| Compound | Symmetry | Case | Method | Remark | Computed minimum vertical band gap [eV] | measured |
|---|---|---|---|---|---|---|
| Ba2O6SnTi | Amm2 | - | HSE06+D3(BJ) | - | 4.308 | - |
| cadmium metastannate | R32 | - | GW (G0W0@PBEsol) | - | 1.533 | CdSnO3 (Pnma): band gap = 3.0 eV (powder) |
| C3Si2Ti | I-4m2 | +1% biaxial strain parallel to (001) | LDA (VWN) | - | 0.811 | - |
| ordered Ga0.2Al0.8As | R3m | +2.4% uniaxial deformation along [0001] | r2SCANh | - | 2.180 | - |
| Sb2Se2Te | R3m | - | GW (G0W0@PBE) | doubtful: the step to a band edge, which was taken from another method's bands, may not hold here | 0.246 | - |
| CuAu-I Al0.5Ga0.5As | - | +0.5% uniaxial deformation along [100] | GW (G0W0@PBE) | - | 1.923 | - |
| Ba3HfO9Ti2 | P4mm | - | PBE+U | - | 2.445 | - |
| Al2AsBN4 | Pm | +1.5% biaxial strain parallel to (001) | PBEsol0 | - | 4.081 | - |
| Ge2AlTaO6 | P4/mmm | - | PBE0 | - | 2.984 | - |
| BiCa2O6Ta | I4/m | - | optB88-vdW | - | 2.479 | - |
| wurtzite aluminum arsenide | - | - | GW (G0W0@PBEsol) | - | 2.545 | AlAs (F-43m): smallest direct gap = 3.0 eV (approximate) |
| AgO2Y | P63/mmc | +3.6% biaxial strain parallel to (0001) | HSE06@PBE | - | 4.223 | - |
| wurtzite ZnS | P63mc | +2% biaxial strain in the (0001) plane | GW (G0W0@PBE) | - | 3.045 | unstrained ZnS (2H, P63mc): band gap = 3.91 eV (2 K, gap at Gamma) |
| cubic strontium chloride | - | - | GGA-PBEsol | - | 5.341 | band gap = 7.5 eV |
| Ge2N4Sn | Imma | -2% biaxial strain parallel to (001) | GGA-PBE | - | 1.137 | - |
| ordered AlP0.75As0.25 | Cm | - | HSE06@PBE | - | 2.438 | - |